Relaxed structures from a DFT study of InAs (F-43m) with Pb on 1.56% of the In sites (2.8×10²⁰ cm⁻³); periodic array of neutral dopants, at the undoped r2SCAN+rVV10 lattice

They can include metastable forms, forms that only their symmetry keeps from distorting, and reference structures, such as a clean host or a free molecule. Many lattices were held, and may come from another functional.

A doped cell (64 As, 63 In and 1 Pb atoms, net moment 0.1 μB), relaxed in r2SCAN on the undoped crystal's lattice:
128
Lattice="0 12.1647 12.1647 12.1647 0 12.1647 12.1647 12.1647 0" pbc="T T T"
Pb 0 0 0
In 6.082 6.082 -0.001
As 4.572 4.572 1.526
As 7.592 7.592 1.526
As 1.592 1.592 1.592
As 10.572 10.572 1.592
In 6.085 3.042 3.042
In 3.042 6.085 3.042
In 9.123 6.08 3.042
In 6.08 9.123 3.042
As 4.572 1.526 4.572
As 1.526 4.572 4.572
As 7.602 4.562 4.562
As 4.562 7.602 4.562
As 10.638 7.592 4.572
As 7.592 10.638 4.572
As 13.686 10.644 4.564
As 10.644 13.686 4.564
In 6.082 -0.001 6.082
In 3.042 3.042 6.085
In 9.123 3.042 6.08
In -0.001 6.082 6.082
In 6.082 6.082 6.082
In 12.166 6.082 6.082
In 3.042 9.123 6.08
In 9.123 9.123 6.085
In 15.208 9.122 6.085
In 6.082 12.166 6.082
In 12.165 12.165 6.086
In 9.122 15.208 6.085
As 7.592 1.526 7.592
As 4.562 4.562 7.602
As 10.638 4.572 7.592
As 1.526 7.592 7.592
As 7.602 7.602 7.602
As 13.685 7.603 7.603
As 4.572 10.638 7.592
As 10.643 10.643 7.604
As 16.727 10.644 7.603
As 7.603 13.685 7.603
As 13.686 13.686 7.604
As 10.644 16.727 7.603
In 6.08 3.042 9.123
In 3.042 6.08 9.123
In 9.123 6.085 9.123
In 15.208 6.085 9.122
In 6.085 9.123 9.123
In 12.166 9.124 9.124
In 18.244 9.122 9.122
In 9.124 12.166 9.124
In 15.206 12.163 9.124
In 6.085 15.208 9.122
In 12.163 15.206 9.124
In 9.122 18.244 9.122
As 10.572 1.592 10.572
As 7.592 4.572 10.638
As 13.686 4.564 10.644
As 4.572 7.592 10.638
As 10.643 7.604 10.643
As 16.727 7.603 10.644
As 1.592 10.572 10.572
As 7.604 10.643 10.643
As 13.685 10.644 10.644
As 19.765 10.644 10.644
As 4.564 13.686 10.644
As 10.644 13.685 10.644
As 16.726 13.686 10.643
As 7.603 16.727 10.644
As 13.686 16.726 10.643
As 10.644 19.765 10.644
In 6.082 6.082 12.166
In 12.165 6.086 12.165
In 9.124 9.124 12.166
In 15.206 9.124 12.163
In 6.086 12.165 12.165
In 12.165 12.165 12.165
In 18.243 12.165 12.165
In 9.124 15.206 12.163
In 15.206 15.206 12.166
In 21.263 15.231 12.172
In 12.165 18.243 12.165
In 15.231 21.263 12.172
As 10.644 4.564 13.686
As 7.603 7.603 13.685
As 13.686 7.604 13.686
As 4.564 10.644 13.686
As 10.644 10.644 13.685
As 16.726 10.643 13.686
As 7.604 13.686 13.686
As 13.685 13.685 13.685
As 19.765 13.686 13.686
As 10.643 16.726 13.686
As 16.727 16.727 13.685
As 13.686 19.765 13.686
In 9.122 6.085 15.208
In 6.085 9.122 15.208
In 12.163 9.124 15.206
In 9.124 12.163 15.206
In 15.206 12.166 15.206
In 21.263 12.172 15.231
In 12.166 15.206 15.206
In 18.244 15.208 15.208
In 24.322 15.231 15.231
In 15.208 18.244 15.208
In 12.172 21.263 15.231
In 15.231 24.322 15.231
As 10.644 7.603 16.727
As 7.603 10.644 16.727
As 13.686 10.643 16.726
As 10.643 13.686 16.726
As 16.727 13.685 16.727
As 13.685 16.727 16.727
As 19.768 16.726 16.726
As 16.726 19.768 16.726
In 9.122 9.122 18.244
In 12.165 12.165 18.243
In 15.208 15.208 18.244
In 18.247 18.247 18.247
As 10.644 10.644 19.765
As 13.686 13.686 19.765
As 16.726 16.726 19.768
As 19.768 19.768 19.768
In 15.231 12.172 21.263
In 12.172 15.231 21.263
In 24.322 21.263 21.263
In 21.263 24.322 21.263
In 15.231 15.231 24.322
In 21.263 21.263 24.322
